First-principles data

| Formula | Symmetry | Functional | Remark | Result | experiment |
|---|---|---|---|---|---|
| NaZr$_2$VSe$_4$ | R-3m, #166 | r2SCAN+rVV10 | - | largest atomic moment 2.28 μB; magnetisation 0.00 T; size of the spin polarisation at Fermi level 0.0 %; lead of parallel spins over the best other order -25 meV per magnetic atom | - |
| potassium monoferrite | P6$_3$22, #182 | r2SCAN+U | - | largest atomic moment 3.63 μB; magnetisation 0.00 T; lead of parallel spins over the best other order -388.4 meV per magnetic atom | KFeO2 (Pbca): ordered moment 3.91 μB (for Fe, neutron powder diffraction) |
| NiAu(CN)$_3$ | P2$_1$/m, #11 | r²SCAN | - | largest atomic moment 1.56 μB; magnetisation 0.00 T; lead of parallel spins over the best other order -17 meV per magnetic atom | - |
| V2O3 | C2/m | r2SCAN+U | - | largest atomic moment 1.58 μB; magnetisation 0.00 T; lead of parallel spins over the best other order -24 meV per magnetic atom | V2O3 (monoclinic, C2/c): ordered moment 1.2 μB (for V, neutron diffraction) |
| MnRe2O8 | C2/m | r2SCAN+U+rVV10 | - | largest atomic moment 4.20 μB; magnetisation 0.00 T; lead of parallel spins over the best other order -4 meV per magnetic atom | - |
| cobalt(II) orthoborate | Pnnm, #58 | r2SCAN+U | the magnetic order is undecided | largest atomic moment 2.62 μB; magnetisation 0.33 T; lead of parallel spins over the best other order -8 meV per magnetic atom | - |
| Eu$_2$OBr$_2$ | Ibam, #72 | PBE | - | largest atomic moment 6.61 μB; magnetisation 1.21 T; size of the spin polarisation at Fermi level 100 %; lead of parallel spins over the best other order 4 meV per magnetic atom | - |
| Mn2AsCl | P4mm | r2SCAN+U+rVV10 | - | largest atomic moment 4.38 μB; magnetisation 0.00 T; lead of parallel spins over the best other order -140.2 meV per magnetic atom | - |